Simulation summary

Compound & Space group & Case & Theory & Result & measured \\
\hline
Al3B2As5 & I-4m2 & (100) surface, 7.4 Å film & HSE06 & calculated smallest direct gap 1.394 eV & - \\
KAsF$_{6}$ & R$\bar{3}$m, #166 & (11$\bar{2}$0) surface plane, 3.7 Å thick & PBEsol & calculated smallest direct gap 5.897 eV & - \\
ordered Mg$_{0.5}$Hg$_{0.5}$S & Cm, #8 & - & HSE06 & calculated smallest direct gap 2.371 eV; hole mass (harmonic mean over directions) 1.010 m_e & - \\
CuAlTe$_{2}$ & Pm, #6 & - & HISS & calculated smallest direct gap 1.873 eV & CuAlTe2 (I-42d): band gap 2.06 eV (approximate) \\
CsRbZn$_{2}$P$_{2}$ & P$\bar{3}$m1, #164 & (11$\bar{2}$0) surface plane, 4.1 Å thick & HSE06 & calculated smallest direct gap 1.794 eV & - \\
RuSe2 & C2/m & sheet, 1 layer & HSE06+D3(BJ) & calculated smallest direct gap 1.341 eV & - \\
ordered In$_{0.5}$Ga$_{0.5}$S & P2$_{1}$/m, #11 & (100) surface plane, 12.7 Å thick & HISS & calculated smallest direct gap 2.290 eV & - \\
SrO & P6$_{3}$/mmc, #194 & (10$\bar{1}$1) surface plane, 11.9 Å thick & HSE06 & calculated smallest direct gap 3.098 eV & bulk SrO (NaCl structure, Fm-3m): smallest direct gap 5.79 eV (2 K, at X) \\
ordered HfS$_{1.5}$Se$_{0.5}$ & P$\bar{3}$m1, #164 & nanosheet, 1L & HSEsol & calculated smallest direct gap 1.587 eV & - \\
MgGa2SiAs4 & I-42m & - & HSE06 & calculated smallest direct gap 1.579 eV & - \\
TeSe & P212121 & (001) surface, 11.2 Å film & PBEsol & calculated smallest direct gap 0.658 eV & bulk Se0.5Te0.5 (alloy, P3121): optical gap 0.75 eV (approximate, nominal composition, optical absorption) \\
SrCuO$_{4}$ & P$\bar{1}$, #2 & - & HSE06 & calculated smallest direct gap 2.320 eV & - \\
SrZn$_{2}$F$_{6}$ & P$\bar{3}$1m, #162 & (11$\bar{2}$0) surface plane, 5.3 Å thick & optB88-vdW & calculated smallest direct gap 4.691 eV & - \\
YFBr$_{2}$ & Immm, #71 & nanosheet, 4L & HSE06+D3 & calculated smallest direct gap 5.089 eV & - \\
La$_{2}$NiZnO$_{6}$ & R$\bar{3}$, #148 & (11$\bar{2}$0) surface plane, 8.2 Å thick & r²SCAN & calculated smallest direct gap 0.796 eV & - \\
KCdSbCl$_{6}$ & P312, #149 & (11$\bar{2}$0) surface plane, 10.3 Å thick & N12-SX & calculated smallest direct gap 4.262 eV & - \\
HfO2 & P42/nmc & - & PBE0@PBE & calculated smallest direct gap 7.376 eV & HfO2 (monoclinic, P21/c): smallest direct gap 5.61 eV (powder, 300 K, diffuse reflectance) \\
HfSSe & P2$_{1}$/m, #11 & nanosheet, 2L & HSE06+D3(BJ) & calculated smallest direct gap 1.491 eV & - \\
Mg$_{2}$CdZn$_{2}$S$_{5}$ & I$\bar{4}$m2, #119 & (100) surface plane, 7.8 Å thick & r²SCAN & calculated smallest direct gap 2.862 eV & - \\
ordered HfS$_{1.6}$Se$_{0.4}$ & C2/m, #12 & nanosheet, 1L & rVV10 & calculated smallest direct gap 1.114 eV & - \\
Ca$_{4}$PbTe$_{5}$ & I4/mmm, #139 & - & LDA & calculated smallest direct gap 1.234 eV & - \\
α-ZrI2 & P21/m & sheet, 4 layers & r2SCAN+D3(BJ) & calculated smallest direct gap 0.443 eV & bulk ZrI2 (α (β-MoTe2 type), P21/m): band gap 0.1 eV (approximate, electrical) \\
GaBiO$_{4}$ & Cmmm, #65 & - & HSE12 & calculated smallest direct gap 1.236 eV & - \\
YAgSSe & R-3m & (0001) surface, 10.9 Å film & LDA & calculated smallest direct gap 1.542 eV & - \\